Simulation summary

| formula | symmetry | case | measured | method | remark | result |
|---|---|---|---|---|---|---|
| CuCdHgAs2O8 | P1, No. 1 | - | - | HSE06 | - | largest normal-mode wavenumber at the simulation cell's Brillouin-zone center 871.2 cm^-1; maximum spin magnetic moment on a single atom 0.764 μ_B |
| Sr2ScAg3 | P4/mmm, No. 123 | - | - | HSEsol | - | elastic modulus C33 76.25 GPa; elastic modulus C44 19.40 GPa; Poisson's ratio (Voigt–Reuss–Hill average) 0.306; aggregate compressional wave velocity VP 3.387 km s⁻¹; transverse wave speed cT in a polycrystalline solid 1.792 km s⁻¹; Debye temperature derived from elastic moduli 202.8 K |
| AgCuHgSnS4 | I-4, No. 82 | (100) plane strained biaxially by +1% | - | vdW-DF2 | - | V/N 26.1 Å³/atom |
| AlGa3C2O2 | Fmm2, No. 42 | - | - | r²SCAN | - | V/N 11.9 Å³/atom |
| HfS2 (hafnium(IV) sulfide) | R-3m, No. 166 | - | - | PET-OMat-S+D3(BJ) (machine-learned potential) | - | V/N 22.0 Å³/atom |
| 2H-tungsten(IV) selenide | - | - | a = 3.29, c = 12.95 Å (hexagonal), density = 9 g/cm³ (hexagonal) | r²SCAN+D3(BJ) | - | cell parameter a 3.297 Å; lattice parameter c 13.08 Å; D_calc 9.219 g/cm3; average nearest-neighbor distance ⟨dNN⟩ 2.528 Å; distance from selenium to the closest atom in its first coordination shell 2.528 Å; longest center-to-vertex distance in the Se coordination polyhedron 2.528 Å |
| TiCu3 | Pm-3m, No. 221 | - | - | BEEF-vdW | - | bulk modulus 108 GPa |
| AgAsCO | P2_1/m, No. 11 | - | - | rVV10 | without LO-TO splitting | highest phonon wavenumber at q = 0 (without LO–TO splitting) 1870 cm^-1 |
| Hf3TiO8 | Immm | on the lattice of Hf3SiO8 | - | r²SCAN | doubtful: two programs disagree under PBEsol | εs 34.5 |
| W3Zn2CdGa6 | Fmmm, No. 69 | - | - | PBEsol | - | V/N 15.0 Å³/atom |
| In2Al2SbAs3 | Cm, No. 8 | - | - | r²SCAN | - | heat of formation -0.43 eV per atom |
| ScZrCu6 | P4/mmm, No. 123 | - | - | vdW-DF3-opt1 | - | calculated band gap Eg 0.00 eV |
| YInSc2Al2N6 | Cm, No. 8 | - | - | BEEF-vdW | - | V/N 11.4 Å³/atom |
| CsRbAl2S4 | C2, No. 5 | -2% strain applied along the [010] axis | - | HSE06 | - | calculated band gap Eg 4.48 eV |
| MgMoN2 | P6_3/mmc, No. 194 | at p = 6 GPa | - | PBEsol | - | isotropic shear modulus μ (Hill approximation) 211.9 GPa; Young's modulus E in the Hill approximation 511.0 GPa; elastic modulus C11 606.5 GPa; elastic modulus C12 185.0 GPa; elastic modulus C13 114.0 GPa |
| zinc-blende ZnSe | F-43m | +3% uniaxial strain along [111], other dimensions held | unstrained ZnSe (F-43m): band gap = 2.8 eV (0 K) | GAM | - | calculated min. direct gap 0.995 eV |
| CaInGaTe2S2 | P1, No. 1 | - | - | r²SCAN | - | εs 11.5 |
| ZrTa3Si4Te4 | I4mm, No. 107 | (001) plane strained biaxially by +2.4% | - | HSE06+D3(BJ) | - | V/N 20.1 Å³/atom |
| NaLi7O4 | Imm2 | - | - | HSE06 | - | heat of formation -1.71 eV per atom |
| Rb2NaInBr4 | P2/m, No. 10 | - | - | r²SCAN | - | me* 0.62 m_e |
| Ru4GeSi | P4/mmm | - | - | r²SCAN+rVV10 | - | heat of formation 0.07 eV per atom |
| Heusler TiCo2Sn | Fm-3m | - | ordered moment = 1.03 μB (for Co, Moment per Co) | MS1 | - | N(E) within ~0.2 eV of EF 0.218 states/eV per atom; avg. Fermi velocity vF 4.673 10⁵ m/s; spin polarization near the Fermi level 98.61 %; maximum spin magnetic moment on a single atom 1.211 μ_B |
| HfTiBS | R3m, No. 160 | - | - | HSE06 | - | heat of formation -1.18 eV per atom |
| Nb4CN | C2/m, No. 12 | - | - | PET-OMat-S (machine-learned potential) | without LO-TO splitting | highest phonon wavenumber at q = 0 (without LO–TO splitting) 627 cm^-1 |